trigonal AgIn₂GaF₆ [#164]; r2SCAN meta-GGA; density 4.786 g/cm³; mean distance to the nearest neighbour 2.127 Å; lattice constant a 5.876 Å; lattice constant c 6.048 Å; mean distance from the In site to its 9 nearest neighbours 2.880 Å
full-Heusler YPd₂Sn, at 7.5 GPa; HSE06 hybrid DFT; calculated band gap 0.00 eV; vs experimental value: YPd2Sn (Fm-3m) at ambient pressure: band gap 0 eV (a metal, no gap)
trigonal GaAlBAs₃ [#156], +1.5% biaxial strain in the (0001) plane; PBEsol+SOC (remark: doubtful: the gap is so narrow that the bands may be crossed or inverted); calculated smallest direct gap 0.095 eV
orthorhombic Al₂ZrO₅ [#63]; r²SCAN+D3(BJ); formation energy -3.39 eV per atom
hexagonal ScCu₂In₃ [#191]; MS-B86bl; density of states within about 0.2 eV of the Fermi level 0.358 states/eV per atom
tetragonal B₂PAs [#115]; PET-OMat-S (machine-learned potential); volume 12.8 Å³ per atom
orthorhombic TiMoP [#59]; GGA-PBEsol; bulk modulus 206 GPa
ZrGeO4 [I41/a], +0.8% biaxial strain in the (100) plane; r2SCAN meta-GGA; volume 10.6 Å³ per atom; vs experimental value: unstrained ZrGeO4 (I41/a): volume 10.41 Å³/atom (diffraction)
trigonal Al₃PSb₂ [#156], at 1.5 GPa; GGA-PBEsol; lattice constant a 4.153 Å; lattice constant c 10.21 Å; density 3.868 g/cm³; mean distance to the nearest neighbour 2.494 Å; shortest distance from Sb to its first shell of neighbours 2.589 Å; longest distance from Sb to its first shell of neighbours 2.636 Å
tetragonal RhCu₂Ga [#123], +3% uniaxial strain along [110]; SevenNet-0 (machine-learned potential); lowest optical phonon at the zone centre (negative if imaginary) 108.2 cm⁻¹
Ta4CN [P-3m1]; r2SCAN meta-GGA; formation energy -0.83 eV per atom
trigonal ScHf₂N₃ [#164]; PET-MAD-S 1.6 (machine-learned potential); formation energy -2.07 eV per atom
monoclinic mercury(II) molybdate [#15], +2.4% biaxial strain in the (100) plane, other dimensions held; HSE06+BSE; binding energy of the lowest direct exciton 0.735 eV; energy of the lowest bright exciton 3.342 eV; refractive index at 589 nm with excitons 2.359
rhombohedral HgMg₃S₄ [#160]; HLE16; electron effective mass 0.39 electron masses
tetragonal yttrium niobate [#88]; r2SCAN meta-GGA (remark: without LO-TO splitting); highest zone-center phonon 801 cm⁻¹; vs experimental value: YNbO4 (M fergusonite (monoclinic), C2/c): highest zone-centre phonon 815 cm⁻¹ (powder, Raman-active modes only, Raman spectroscopy)
trigonal BaSr₂NiSi₂O₈ [#164]; PBEsol+U (remark: doubtful); electron effective mass 4.29 electron masses
orthorhombic HfSn₂GeO₈ [#65]; r2SCAN meta-GGA; formation energy -2.28 eV per atom
orthorhombic Ca₂FeO₃ [#71]; r2SCAN meta-GGA (remark: not the ground state); formation energy -2.51 eV per atom
MgYAu2 [Fm-3m]; r2SCAN meta-GGA; formation energy -0.82 eV per atom
rhombohedral MgCd₄S₃Te₂ [#160]; r2SCAN meta-GGA (remark: without LO-TO splitting); highest zone-center phonon 298 cm⁻¹
monoclinic RuW₂N₃ [#8]; GGA-PBEsol; formation energy -0.24 eV per atom
tetragonal CsMgTlF₄ [#107]; r2SCAN meta-GGA (remark: doubtful); electron effective mass 0.65 electron masses
orthorhombic ZnCdHg₂SeTe₃ [#25]; HSE06 hybrid DFT; highest zone-centre vibration of the computed cell 175.0 cm⁻¹; energy of mixing from Cd2Hg2SeTe3 and Zn2Hg2SeTe3 in the Pmm2 structure 7.689 meV/atom
monoclinic SnPbZn₂SeTe₃ [#6]; HSE06 hybrid DFT; density 6.069 g/cm³; mean distance to the nearest neighbour 2.697 Å; lattice constant a 7.384 Å; lattice constant b 4.260 Å; lattice constant c 8.347 Å; β of the conventional cell 106.9 °